monoclinic Ti₃Te₇ (C2/m) by r2SCAN+rVV10 => E_form -0.74 eV/atom
Au4MoTe4 (P-1) by r2SCAN+rVV10 => E_form -0.06 eV/atom
MnFeSi (Pnma) by DFT-r2SCAN => E_form -0.35 eV/atom
triclinic TbZrVO₆ (P1̄) by DFT-r2SCAN => E_form -3.40 eV/atom
Zn2ZrGeN4 (Pmn21) by DFT-r2SCAN => E_form -0.68 eV/atom
rhombohedral Sc₂WN₄ (R3̄) by DFT-r2SCAN => E_form -1.38 eV/atom
monoclinic Li₂MnO₃ by r2SCAN+U => E_form -2.20 eV/atom; vs experiment: formation enthalpy -1230 kJ/mol (powder, quoted experimental value)
orthorhombic Ru₃O₄ (Pmn2₁) by DFT-r2SCAN => E_form -0.92 eV/atom
AgTiVO5 (P-1) by r2SCAN+rVV10 => E_form -2.42 eV/atom
hexagonal Ti₇Ge (P6̄m2) by DFT-r2SCAN => E_form -0.22 eV/atom
orthorhombic Ti₂CuSn (Cmcm) by DFT-r2SCAN => E_form -0.26 eV/atom
KMoAsS (R3m) by r2SCAN+rVV10 => E_form -0.73 eV/atom
monoclinic ZrNbMoN₅ (C2/m) by DFT-r2SCAN => E_form -0.92 eV/atom
tetragonal NaGaTe₂ (I4/mcm) by DFT-r2SCAN => E_form -0.72 eV/atom
orthorhombic BiOsO₄ (Cmcm) by DFT-HSE06 => E_form -1.04 eV/atom
Gd2MgO4 (P63/mmc) by DFT-r2SCAN => E_form -3.41 eV/atom
trigonal BaCa₂O₃ (P3) by DFT-r2SCAN => E_form -3.00 eV/atom
monoclinic IrO₃F (P2₁/c) by r2SCAN+rVV10 => E_form -0.86 eV/atom
TlGeSe3 (Pbca) by DFT-r2SCAN => E_form -0.35 eV/atom
NaSrRuSiO6 (F-43m) by DFT-HSE06 => E_form -2.00 eV/atom
rhombohedral Hf₂W₄Co₆Si (R3̄m) by DFT-r2SCAN => E_form -0.18 eV/atom
monoclinic CaRuSb₂Te₆ (Pm) by DFT-r2SCAN => E_form -0.50 eV/atom
trigonal ScCoBi₇ (P3m1) by r2SCAN+rVV10 => E_form -0.10 eV/atom
orthorhombic Fe₂Rh₂H (Cmce) by DFT-r2SCAN => E_form -0.09 eV/atom
monoclinic HfNi₄As₄ (P2₁/m) by r2SCAN+rVV10 => E_form -0.37 eV/atom
CuIn3Te5 (Fdd2) by r2SCAN+rVV10 => E_form -0.39 eV/atom
Rb6Ba4Ni5Ir5O30 (R-3m) by DFT-r2SCAN => E_form -1.45 eV/atom
trigonal YRhGaSb₃ (P3m1) by r2SCAN+rVV10 => E_form -0.68 eV/atom
AuGeN (R3m) by DFT-r2SCAN => E_form 0.00 eV/atom
triclinic Bi₂PdHfSe₆ (P1̄) by r2SCAN+rVV10 => E_form -0.69 eV/atom
trigonal MnCr₂VTe₆ (P3̄1c) by DFT-r2SCAN => E_form -0.50 eV/atom
NaRuO2F2 (I-42m) by DFT-r2SCAN => E_form -1.87 eV/atom